First-principles data

Task: estimate the DFT-HSE06 result for a sheet of Sb2Se2Te (space group R3m) (3 layers) (remark: doubtful).
Answer: ionization potential 4.3 eV

Q: What does DFT-PBE give for the (100) As2Ga2InP surface (space group Imm2) (film 6.1 angstroms in thickness)?
A: The ionization potential is 4.9 eV.

Q: What does PBEsol+U give for a sheet of W2MoS4Se2?
A: The ionization potential is 5.6 eV.

Task: estimate the DFT-PBEsol result for the (010) magnesium orthostannate surface (space group Pbam) (film 9.8 angstroms in thickness).
Answer: ionization potential 6.7 eV

In the lab, the (110) surface of GaP (F-43m) shows an ionisation energy of 6.01 eV ((110) face).
Q: What does HSE06@PBE give for the (110) zinc-blende gallium(III) phosphide surface (space group F-43m) (film 21.1 angstroms in thickness)?
A: The ionization potential is 5.7 eV.

Q: What does revTPSS give for a sheet of MgSn5O6 (space group Pm) (2 layers) (remark: doubtful)?
A: The ionization potential is 4.2 eV.

Q: What does PBEsol+D3 give for a sheet of SiH (space group P-3m1) (1 layer)?
A: The ionization potential is 5.0 eV.

Q: What does DFT-PBE give for the (11-20) GaLuO3 surface (space group R3c) (film 5.4 angstroms in thickness)?
A: The ionization potential is 6.3 eV.

Q: What does DFT-PBE give for the (100) surface of ZrTiO4 (space group I-4m2) (5.8 Å film)?
A: The ionization potential is 6.6 eV.

Task: estimate the SCAN result for an ultrathin sheet of C4GeSn3.
Answer: ionization potential 4.8 eV

Task: estimate the DFT-PBE result for the (010) Mg4SeTe3 surface (space group Cm) (film 9.0 angstroms in thickness).
Answer: ionization potential 5.9 eV

Task: estimate the DFT-PBE result for the (11-20) surface of In3P2As (space group P3m1) (4.3 Å film).
Answer: ionization potential 5.3 eV

Measurements on SiO2 (amorphous) find an ionisation energy of 9.4 eV.
Task: estimate the HSE06@PBE result for the (010) silicon dioxide surface (space group Pna21) (film 7.1 angstroms in thickness).
Answer: ionization potential 9.4 eV

Experiment gives SnO2 (rutile, P42/mnm) an ionisation energy of 8.5 eV.
Q: What does DFT-HSE06 give for the (001) anatase-type stannic oxide surface (film 20.8 angstroms in thickness) (remark: doubtful: the step to a band edge, which was taken from another method's bands, may not hold here)?
A: The ionization potential is 7.5 eV.

Q: What does DFT-r2SCAN give for the (100) Al2In2OS5 surface (space group C2) (film 18.1 angstroms in thickness)?
A: The ionization potential is 5.9 eV.

Q: What does DFT-PBE give for the (10-10) Al2Ga3N6Sc surface (space group P31m) (film 14.6 angstroms in thickness)?
A: The ionization potential is 5.9 eV.

Task: estimate the DFT (LDA) result for the (100) boron thiophosphate surface (space group I-4) (film 10.6 angstroms in thickness).
Answer: ionization potential 5.3 eV

In the lab, BaSe (cubic, Fm-3m) shows an ionisation energy of 4.7 eV (298 K, photoelectric threshold).
Task: estimate the DFT-PBE result for the (001) B1 barium selenide surface (film 16.7 angstroms in thickness).
Answer: ionization potential 4.2 eV

Q: What does DFT-PBEsol give for the (010) CGeSi3 surface (space group Cm) (film 3.5 angstroms in thickness)?
A: The ionization potential is 5.2 eV.

Task: estimate the DFT-r2SCAN result for an ultrathin sheet of alpha-magnesium dichloride (2 layers thick).
Answer: ionization potential 8.6 eV

Task: estimate the DFT-PBEsol result for an ultrathin sheet of I2Te2Th (space group C2/m) (2 layers thick).
Answer: ionization potential 5.4 eV

Task: estimate the PBEsol+D3(BJ) result for the (100) KLiS2Zn surface (space group I-4m2) (film 5.9 angstroms in thickness).
Answer: ionization potential 4.5 eV

Task: estimate the DFT-PBEsol result for the (11-20) Mg3S4Zn surface (space group R-3m) (film 5.5 angstroms in thickness).
Answer: ionization potential 4.6 eV

Task: estimate the DFT-PBEsol result for the (11-20) surface of SnSiGe2 (space group R3m) (8.2 Å film, hydrogen-capped).
Answer: ionization potential 4.5 eV

In experiments on InP (F-43m), the ionisation energy is 5.85 eV.
Task: estimate the PBE+D3 result for the (10-10) wurtzite indium(III) phosphide surface (space group P63mc) (film 10.7 angstroms in thickness).
Answer: ionization potential 5.0 eV

Q: What does DFT-PBEsol give for the (111) diamond cubic silicon surface (space group Fd-3m) (slab thickness 15.7 Å, H-passivated)?
A: The ionization potential is 4.7 eV.

In experiments on Sb2Se3 (orthorhombic, Pbnm setting, Pnma), the ionisation energy is 5.13 eV ((100) face, XPS valence band edge and secondary electron cut-off).
Q: What does HSE06@PBE give for an ultrathin sheet of orthorhombic antimony(III) selenide (space group Pnma) (1L nanosheet)?
A: The ionization potential is 5.5 eV.

Q: What does DFT-PBE give for the (11-20) surface of CsNaF2 (space group R-3m) (7.6 Å film)?
A: The ionization potential is 5.6 eV.

Task: estimate the DFT (LDA) result for the (0001) surface of GaAlO3 (space group R-3) (4.5 Å film).
Answer: ionization potential 6.3 eV

Task: estimate the DFT-PBE result for the (110) surface of GeSiO4 (space group I41md) (8.6 Å film).
Answer: ionization potential 8.4 eV

Task: estimate the DFT-PBEsol result for the (010) tantalum(V) oxide surface (space group Pmmn) (film 13.1 angstroms in thickness).
Answer: ionization potential 5.7 eV

Task: estimate the DFT (LDA) result for the (11-20) GaInN2 surface (space group P3m1) (film 5.0 angstroms in thickness).
Answer: ionization potential 5.6 eV